TiNiSi$_{4}$ (space group P2/c), at a pressure of 2.5 GPa / DFT-PBEsol / longest distance from Ti to its first shell of neighbours 2.656 Å / change in volume -1.999 %
rock-salt ZrS / PET-OMAD-S (machine-learned potential) / volume 17.2 Å³/atom; vs experimental value: ZrS (P4/nmm): volume = 19.88 Å³/atom (diffraction)
BaSrTi$_{2}$O$_{6}$ (space group Imm2), +0.75% (001) biaxial strain / DFT-PBEsol / calculated smallest direct gap 2.034 eV; vs experimental value: BaSrTi2O6 (alloy, Pm-3m): smallest direct gap = 3.96 eV (film, optical transmittance)
L12 PdCu3 (space group Pm-3m), -1% biaxial strain in the (001) plane / DFT (LDA) / volume 11.7 Å³/atom; vs experimental value: unstrained PdCu3 (Pm-3m): volume = 12.56 Å³/atom (diffraction)